DFT (PBEsol) gives cesium bromodichloride [#194] (+3% biaxial strain parallel to (0001), zero out-of-plane strain) a strain energy of 3.823 meV/atom and a mean biaxial stress (tension positive) of 0.448 GPa.

PET-OMat-S (machine-learned potential) gives antiperovskite Lu₃AlC a V/N of 21.3 Å^3/atom.

DFT (PBEsol) predicts that Y4GeBiSe2 [Imma] (at 0.5 GPa) has a V/N of 25.2 Å^3/atom.

DFT (r2SCAN) predicts that VTa₈ [#139] has an elastic tensor component C33 of 275.8 GPa, an elastic tensor component C44 of 69.64 GPa, a Poisson's ratio (Hill) of 0.357, a polycrystalline longitudinal elastic wave velocity vl of 4.261 km s⁻¹, a shear sound speed (polycrystalline) of 2.011 km s⁻¹ and a θD from elastic constants of 259.2 K.

MACE-MPA-0 (machine-learned potential) predicts that Ca₃Au₂Hg₂Sb₄ [#164] (remark: without LO-TO splitting) has a highest Γ-point phonon frequency of 158 cm-1.

DFT (r2SCAN) predicts that Sr₂Mo₃O₈ [#12] has an index of refraction at 589 nm of 2.026, an index of refraction at 193 nm of 2.330 and an imaginary refractive index (193 nm) of 0.724.

DFT-LDA predicts that Mg3Y3PtAgAl [P-6] (remark: doubtful) has a DOS within ~0.2 eV of EF of 0.793 states/eV per atom.

PET-OMat-S (machine-learned potential) gives Hf₂Si₅C₇ [#160] a lowest q = 0 optical phonon frequency ν_opt (minus sign if imaginary) of 26.28 cm-1.

DFT (r2SCAN) predicts that TaMoRu₂Ni₂Si₆ [#8] (uniaxial strain ε = +1% along [001]) has a V/N of 14.9 Å^3/atom.

PET-OMat-S (machine-learned potential) predicts that BaLa2Fe [R-3m] (remark: without LO-TO splitting) has a highest Γ-point phonon frequency of 118 cm-1.

DFT (r2SCAN) predicts that C₁₃H₁₁Br₂N₂Sb [#8] (biaxially strained by +0.8% in the (001) plane) has a distance from Br to its farthest first-shell neighbor of 2.992 angstrom.

SevenNet-l3i5 (machine-learned potential) predicts that Fe2Pd9Bi [I4/mmm] (I4/mmm order with 67% unlike pairs) (remark: not the ground state) has a shear sound speed (polycrystalline) of 2.286 km s⁻¹ and a θD from elastic constants of 305.8 K.

RPA@r2SCAN predicts that AgInSn [#216] has an enthalpy of formation of 0.16 eV atom⁻¹.

PET-OMat-S (machine-learned potential) predicts that Ni₃Bi [#139] has an enthalpy of formation of 0.18 eV atom⁻¹.

DFT (PBEsol) predicts that Sr2GeO2Te2 [C2/m] has an electron band mass of 1.45 m_0.

WC predicts that rhombohedral KNbO3 [R3m] (-4.5% biaxial strain in the (11-20) plane) has a V/N of 12.1 Å^3/atom. In the lab, unstrained KNbO3 (P4mm) shows a volume of 12.98 Å³/atom (diffraction).

hybrid DFT (HSE06) predicts that Pd₄In [#74] has a DOS within ~0.2 eV of EF of 0.427 states/eV per atom.

MACE-MPA-0 (machine-learned potential) predicts that BaSrLi2P2 [P-3m1] has a Hill-averaged shear modulus GH of 28.40 GPa, an aggregate Young's modulus Y (VRH) of 70.66 GPa, an elastic tensor component C11 of 92.11 GPa, an elastic tensor component C12 of 28.63 GPa, an elastic tensor component C13 of 27.75 GPa and an elastic tensor component C33 of 66.52 GPa.

DFT (r2SCAN) gives HfTi₂Ga₄ [#71] (at p = 8 GPa) a DOS within ~0.2 eV of EF of 0.406 states/eV per atom.

rVV10 predicts that CIN [#129] (lattice fixed to that of CBrN) (remark: doubtful) has an electron band mass of 1.47 m_0.

rev-vdW-DF2 predicts that HfSn4Se10 [P-3m1] (+1% biaxial strain in the (0001) plane, other dimensions held) has a computed lowest direct bandgap of 0.779 eV.

vdW-DF2 predicts that Li₃CrH₆ [#12] has a largest local spin magnetic moment μ_spin of 2.794 Bohr magnetons.

AM05 gives La₂YSbP [#26] (remark: doubtful: it includes the strain energy of another functional's geometry) an enthalpy of formation of -1.13 eV atom⁻¹.

optB88-vdW predicts that SnSSe [#24] (remark: doubtful: it relaxed to a cell whose proportions differ from the given one's by over 8%) has an electron band mass of 0.23 m_0.

DFT (r2SCAN) predicts that CoPd7 [Fm-3m] has a lowest q = 0 optical phonon frequency ν_opt (minus sign if imaginary) of 78.79 cm-1.

hybrid DFT (HSE06) predicts that Ta₃WC₄ [#221] has an enthalpy of formation of -0.46 eV atom⁻¹.

TASK predicts that RbKCuP [#11] has an electron band mass of 0.48 m_0.

PET-OMat-S (machine-learned potential) gives δ-molybdenum mononitride [#186] a V/N of 10.1 Å^3/atom. When it is measured, the volume is 10.01 Å³/atom (diffraction).

hybrid DFT (HSE06) predicts that Cu₂MnGeS₄ [#121] (biaxially strained by +1% in the (001) plane) has a computed E_gap of 1.65 eV. In the lab, unstrained Cu2MnGeS4 (orthorhombic wurtz-stannite, Pmn21) shows a band gap of 2.21 eV (powder, diffuse reflectance UV-vis-NIR).

HSE12s gives Ta₂W₃Ni [#5] (at p = 8 GPa) a V/N of 15.5 Å^3/atom.

r2SCAN+D3(BJ) gives ordered Ga₀.₅Al₀.₅Se₀.₇₅S₀.₂₅ [#156] a computed lowest direct bandgap of 1.937 eV.

HSE06+D3(BJ) predicts that Pt₃TeS₃Se₂ [#156] has a DOS within ~0.2 eV of EF of 0.049 states/eV per atom.